First-principles data

[DFT-r2SCAN] VPd₅Zn (P4/mmm): bulk modulus = 152 GPa
[DFT-r2SCAN] high carnegieite (NaAlSiO₄): density = 2.39 g/cm³; vs experiment: NaAlSiO4 (lo-carnegieite): density 2.513 g/cm³ (294 K)
[DFT-r2SCAN] ordered Ba₀.₈Sr₀.₂Ag (P4/mmm): electrons per atom (filled shells, Ba 5p) = 6.0, band centre from the Fermi level (filled shells, Ba 5p) = -14.40 eV, electrons per atom (filled shells, Ag 4d) = 9.9, band centre from the Fermi level (filled shells, Ag 4d) = -4.89 eV
[DFT-r2SCAN] CeAuAl₃ (I4mm): largest spin moment within a sphere = 0.95 μB; vs experiment: ordered moment 1.05 μB (for Ce, at 0.3 K, by neutron diffraction, on a powder)
[DFT-r2SCAN] Zr4PdZn (I422): interband ε2 (3 eV) = 13, interband ε2 (5 eV) = 7.9
[DFT-r2SCAN] Zn₃GaO₄ (I4̄2m): colour CIELAB (L*) = 48, colour CIELAB (a*) = 60, colour CIELAB (b*) = 64, colour CIELAB (C*) = 88
[r2SCAN+rVV10] K₄Ce₃MnSe₈ (R3̄m): nearest neighbours (Mn–Se) = 2.84 Å, nearest neighbours (Ce–Se) = 2.93 Å, nearest neighbours (K–Se) = 3.26 Å
[DFT-r2SCAN] HfZrCTe (P6₃mc): mean Bader basin volume (Hf) = 13.3 Å³, mean Bader basin volume (Zr) = 13.8 Å³, mean Bader basin volume (C) = 15.7 Å³, mean Bader basin volume (Te) = 28.8 Å³
[r2SCAN+rVV10] Cs₂CeSnS₄ (P2/m): mean Bader charge (Cs) = 0.79 e, mean Bader charge (Ce) = 1.95 e, mean Bader charge (Sn) = 1.12 e, mean Bader charge (S) = -1.16 e
[r2SCAN+U shifted to the HSE06 gap] MnFe(PO4)2 (Pmn21): refractive index at long wavelengths = 1.85, electronic permittivity = 3.43, refractive index at 589 nm = 1.92, birefringence at long wavelengths = 0.087, birefringence at 589 nm = 0.107, Abbe number = 15
[DFT-r2SCAN] RuPtGaAl (Pmmm): formation energy = -0.76 eV per atom
[DFT-r2SCAN] CePa₈ (I4/mmm): volume = 25.2 Å³ per atom
[r2SCAN+rVV10] La₄SnP₂ (Cmcm): elastic constant (C44) = 23.7 GPa, elastic constant (C55) = 31.3 GPa, elastic constant (C66) = 48.1 GPa
[r2SCAN+rVV10] Ba₄WN₄Cl₂ (P2₁/m): mean Bader basin volume (Ba) = 26.8 Å³, mean Bader basin volume (W) = 12.1 Å³, mean Bader basin volume (N) = 18.7 Å³, mean Bader basin volume (Cl) = 36.3 Å³
[r2SCAN+rVV10] Ge3SbSe6 (P21/m): elastic constant (C44) = 4.5 GPa, elastic constant (C55) = 6.5 GPa, elastic constant (C66) = 17.1 GPa, elastic constant (C15) = 3.0 GPa, elastic constant (C25) = 2.0 GPa, elastic constant (C35) = -0.8 GPa
[DFT-r2SCAN] Y₆RuSn₂ (P6̄2m): states at the Fermi level per eV per atom of its element (Y 4d) = 0.48, states at the Fermi level per eV per atom of its element (Ru 4d) = 0.31, states at the Fermi level per eV per atom of its element (Sn 5s) = 0.009, states at the Fermi level per eV per atom of its element (Sn 5p) = 0.11
[DFT-r2SCAN] Mg₁₂In₃Bi (P4/mmm): mean Bader basin volume (Mg) = 11.4 Å³, mean Bader basin volume (In) = 57.1 Å³, mean Bader basin volume (Bi) = 53.8 Å³
[DFT-r2SCAN] Mn₂CrSe₄ (P1̄): resistivity times mean free path along worst axis = 241 ×10⁻¹⁶ Ω m²
[DFT-r2SCAN] Hf₂Ni₃PdAl₂ (P3m1): volume = 14.9 Å³ per atom
[r2SCAN+rVV10] Sn₆AsSe₃S₂ (C2/m): shear modulus = 26.4 GPa, Young's modulus = 68.8 GPa, Poisson ratio = 0.30, density = 5.97 g/cm³, hydrostatic bulk modulus = 57.6 GPa, universal anisotropy index = 2.3
[DFT-r2SCAN] DyAgSn (P6₃mc): absorption of a small sphere in water (400 to 700 nm) = 13 μm²/μm³, absorption of a small sphere in water (700 to 1350 nm) = 2.7 μm²/μm³
[DFT-r2SCAN] HfBe2 (P6/mmm): unscreened plasma energy of free electrons = 5.55 eV, least unscreened plasma energy over polarisations = 5.11 eV, lowest plasmon = 18.21 eV, plasmonic quality −ε1/ε2 at 633 nm = 0.57, sunlight absorbed by an opaque piece = 40 %, daylight through a 10 nm film = 39 %
[DFT-r2SCAN] MgZn₃Ga (P2₁/m): nearest neighbours (Zn–Ga) = 2.46 Å, nearest neighbours (Zn–Zn) = 2.52 Å, nearest neighbours (Mg–Ga) = 2.82 Å
[DFT-r2SCAN] Mn₂Pd₄Au₃ (C2/m): states at Fermi level with spin-orbit coupling = 0.27 per eV per atom